Q: What does DFT-r2SCAN give for PdIrGe₂ (Pmc2₁)?
A: The density is 11.62 g cm⁻³, the average nearest-neighbor distance is 2.470 angstrom, the unit-cell parameter a is 3.635 angstrom, the cell length b is 6.261 angstrom, the c is 5.572 angstrom and the average Pd-site bond length (6 nearest neighbors) is 2.587 angstrom.

Q: What does DFT-HSE06 give for ordered In₀.₂₅Al₀.₂₅Ga₀.₅P (Amm2)?
A: The density is 3.875 g cm⁻³, the average nearest-neighbor distance is 2.388 angstrom, the unit-cell parameter a is 3.940 angstrom, the cell length b is 7.882 angstrom, the c is 11.18 angstrom and the average P-site bond length (4 nearest neighbors) is 2.417 angstrom.

Task: estimate the DFT-PBEsol result for ordered AuMg₀.₅Zn₀.₅As (P4̄m2).
Answer: density 8.982 g cm⁻³, average nearest-neighbor distance 2.659 angstrom, unit-cell parameter a 4.308 angstrom, c 6.311 angstrom and average Au-site bond length (4 nearest neighbors) 2.670 angstrom

Task: estimate the DFT-r2SCAN result for TiV3NiZn (I4/mmm).
Answer: density 6.749 g cm⁻³, average nearest-neighbor distance 2.562 angstrom, unit-cell parameter a 3.631 angstrom, c 24.25 angstrom, average distance between Ti and its 12 nearest neighbours 2.653 angstrom and average distance between V and its 12 nearest neighbours 2.689 angstrom

Q: What does DFT-r2SCAN give for ScRhSe (F-43m)?
A: The density is 6.776 g cm⁻³, the average nearest-neighbor distance is 2.623 angstrom, the unit-cell parameter a is 6.058 angstrom and the average Se-site bond length (4 nearest neighbors) is 2.623 angstrom.

Task: estimate the DFT-HSE06 result for Pb₃Ta₂O₈ (R3̄m).
Answer: density 8.663 g cm⁻³, average nearest-neighbor distance 1.993 angstrom, unit-cell parameter a 6.070 angstrom, c 20.03 angstrom and mean distance between the Pb site and its first-shell neighbors 2.541 angstrom

Q: What does DFT-HSE06 give for GaNbO4 (I-4m2)?
A: The density is 5.188 g cm⁻³, the average nearest-neighbor distance is 1.959 angstrom, the unit-cell parameter a is 3.804 angstrom, the c is 10.03 angstrom and the average Ga-site bond length (6 nearest neighbors) is 2.007 angstrom.

Q: What does DFT-r2SCAN give for Ti₂Ru₃AgAl₂ (I4̄m2)?
A: The density is 8.120 g cm⁻³, the average nearest-neighbor distance is 2.630 angstrom, the unit-cell parameter a is 4.319 angstrom, the c is 12.30 angstrom and the average Ag-site bond length (8 nearest neighbors) is 2.686 angstrom.

As measured, K2PtBr4 (P4/mmm) has a = 7.35, c = 4.326 Å (cell quoted from ICSD 6063).
Q: What does DFT-r2SCAN give for K2PtBr4 (P4/mmm)?
A: The density is 4.141 g cm⁻³, the average nearest-neighbor distance is 2.725 angstrom, the unit-cell parameter a is 7.407 angstrom, the c is 4.334 angstrom and the mean distance between the Br site and its first-shell neighbors is 2.454 angstrom.

Task: estimate the DFT-HSE06 result for MgCdZn₅S₇ (R3m).
Answer: density 3.872 g cm⁻³, average nearest-neighbor distance 2.371 angstrom, unit-cell parameter a 3.898 angstrom, c 67.29 angstrom and average S-site bond length (4 nearest neighbors) 2.394 angstrom

Q: What does DFT-r2SCAN give for RbLi₂VO₄ (I4̄2m)?
A: The density is 3.328 g cm⁻³, the average nearest-neighbor distance is 1.942 angstrom, the unit-cell parameter a is 5.416 angstrom, the c is 7.292 angstrom and the average Rb-site bond length (4 nearest neighbors) is 2.668 angstrom.

Task: estimate the DFT-HSE06 result for CaMg2NP (P4/mmm).
Answer: density 2.694 g cm⁻³, average nearest-neighbor distance 2.317 angstrom, unit-cell parameter a 4.179 angstrom, c 4.718 angstrom and average P-site bond length (12 nearest neighbors) 3.086 angstrom

Task: estimate the DFT-r2SCAN result for SrCa₂Te₃ (P3̄m1).
Answer: density 4.445 g cm⁻³, average nearest-neighbor distance 3.229 angstrom, unit-cell parameter a 4.593 angstrom, c 11.26 angstrom and average Te-site bond length (6 nearest neighbors) 3.249 angstrom

Task: estimate the DFT-r2SCAN result for Si₃CN₄ (Pm).
Answer: density 2.979 g cm⁻³, average nearest-neighbor distance 1.634 angstrom, unit-cell parameter a 4.559 angstrom, cell length b 2.778 angstrom, c 6.703 angstrom and ∠(a, c) of the conventional cell 91.14 degrees

Q: What does DFT-r2SCAN give for ordered Zr₀.₅Ti₂.₅Sn (I4/mmm)?
A: The density is 6.319 g cm⁻³, the average nearest-neighbor distance is 2.956 angstrom, the unit-cell parameter a is 6.047 angstrom, the c is 8.164 angstrom, the average distance between Ti and its 12 nearest neighbours is 2.978 angstrom and the average distance between Zr and its 12 nearest neighbours is 2.978 angstrom.

Q: What does DFT-r2SCAN give for Bi₂S₂Se (Immm)?
A: The density is 6.179 g cm⁻³, the average nearest-neighbor distance is 2.828 angstrom, the unit-cell parameter a is 4.106 angstrom, the cell length b is 5.560 angstrom, the c is 13.21 angstrom and the average Bi-site bond length (6 nearest neighbors) is 2.854 angstrom.

Q: What does DFT-r2SCAN give for W8SiGe3 (P422)?
A: The density is 15.79 g cm⁻³, the average nearest-neighbor distance is 2.541 angstrom, the unit-cell parameter a is 6.024 angstrom, the c is 4.974 angstrom and the average W-site bond length (5 nearest neighbors) is 2.604 angstrom.

Task: estimate the DFT-r2SCAN result for AgSnSb (F-43m) (+2.25% uniaxial strain along [001]).
Answer: density 7.282 g cm⁻³, average nearest-neighbor distance 2.955 angstrom, d_min(Sb–first shell) 2.955 angstrom, distance from Sb to its farthest first-shell neighbor 2.955 angstrom and mean transverse normal strain -0.782 %

Q: What does DFT-PBEsol give for Bi₂PS (R3̄m)?
A: The density is 8.233 g cm⁻³, the average nearest-neighbor distance is 2.884 angstrom, the unit-cell parameter a is 3.918 angstrom, the c is 21.89 angstrom and the average P-site bond length (6 nearest neighbors) is 2.862 angstrom.

Q: What does DFT-PBEsol give for ZrNb₅C₆ (P4/mmm)?
A: The density is 7.709 g cm⁻³, the average nearest-neighbor distance is 2.221 angstrom, the unit-cell parameter a is 3.173 angstrom, the c is 13.43 angstrom and the average Nb-site bond length (6 nearest neighbors) is 2.239 angstrom.

Q: What does DFT-r2SCAN give for MgSiSb₂ (Cm)?
A: The density is 4.057 g cm⁻³, the average nearest-neighbor distance is 2.617 angstrom, the unit-cell parameter a is 14.44 angstrom, the cell length b is 4.326 angstrom, the c is 7.841 angstrom and the ∠(a, c) of the conventional cell is 98.42 degrees.

Task: estimate the DFT-r2SCAN result for Na₂PdS₂ (Immm).
Answer: density 3.649 g cm⁻³, average nearest-neighbor distance 2.612 angstrom, unit-cell parameter a 3.515 angstrom, cell length b 6.713 angstrom, c 8.352 angstrom and average Na-site bond length (17 nearest neighbors) 3.380 angstrom

Q: What does DFT-r2SCAN give for La₃GeSeS (C2)?
A: The density is 5.829 g cm⁻³, the average nearest-neighbor distance is 3.028 angstrom, the average distance between Se and its 6 nearest neighbours is 3.086 angstrom and the average distance between S and its 6 nearest neighbours is 3.039 angstrom.

Q: What does DFT-r2SCAN give for L21 MnCo₂Sb?
A: The density is 9.180 g cm⁻³, the average nearest-neighbor distance is 2.587 angstrom, the unit-cell parameter a is 5.973 angstrom and the average Sb-site bond length (8 nearest neighbors) is 2.587 angstrom.

Q: What does DFT-r2SCAN give for WNb2Si2 (P4/mbm)?
A: The density is 9.258 g cm⁻³, the average nearest-neighbor distance is 2.511 angstrom, the unit-cell parameter a is 6.582 angstrom, the c is 3.526 angstrom and the average W-site bond length (4 nearest neighbors) is 2.581 angstrom.

Task: estimate the DFT-r2SCAN result for ZnCN₂ (C2/m).
Answer: density 4.131 g cm⁻³, average nearest-neighbor distance 1.462 angstrom and average distance between Zn and its 6 nearest neighbours 2.173 angstrom

Q: What does DFT-PBEsol give for BaSrCaTeO6 (Cm)?
A: The density is 5.685 g cm⁻³, the average nearest-neighbor distance is 2.104 angstrom, the unit-cell parameter a is 10.11 angstrom, the cell length b is 5.847 angstrom, the c is 5.905 angstrom and the ∠(a, c) of the conventional cell is 125.1 degrees.

Task: estimate the DFT-HSE06 result for Au₂InBS₄ (I4̄).
Answer: density 6.780 g cm⁻³, average nearest-neighbor distance 2.152 angstrom, unit-cell parameter a 5.535 angstrom, c 10.36 angstrom and average distance between Au and its 4 nearest neighbours 2.527 angstrom

In experiments on CaZn2Al2 (I4/mmm), a = 4.127, c = 11.671 Å.
Q: What does DFT-r2SCAN give for CaZn2Al2 (I4/mmm)?
A: The density is 3.932 g cm⁻³, the average nearest-neighbor distance is 2.651 angstrom, the unit-cell parameter a is 4.109 angstrom, the c is 11.25 angstrom and the average Ca-site bond length (16 nearest neighbors) is 3.318 angstrom.

Q: What does DFT-PBEsol give for YFe₂S₃ (P3̄m1) (remark: not the ground state)?
A: The density is 4.964 g cm⁻³, the average nearest-neighbor distance is 2.507 angstrom, the unit-cell parameter a is 3.686 angstrom, the c is 8.439 angstrom and the average Fe-site bond length (6 nearest neighbors) is 2.490 angstrom.

Q: What does DFT-r2SCAN give for TaNbZn (P4/nmm)?
A: The density is 11.06 g cm⁻³, the average nearest-neighbor distance is 2.782 angstrom, the unit-cell parameter a is 3.378 angstrom, the c is 8.923 angstrom and the average Zn-site bond length (14 nearest neighbors) is 2.971 angstrom.

Task: estimate the DFT-HSE06 result for Ta₃VPt₄Al₄ (P4̄3m).
Answer: density 11.52 g cm⁻³, average nearest-neighbor distance 2.577 angstrom, unit-cell parameter a 5.979 angstrom, average distance between Ta and its 4 nearest neighbours 2.601 angstrom and average distance between V and its 4 nearest neighbours 2.554 angstrom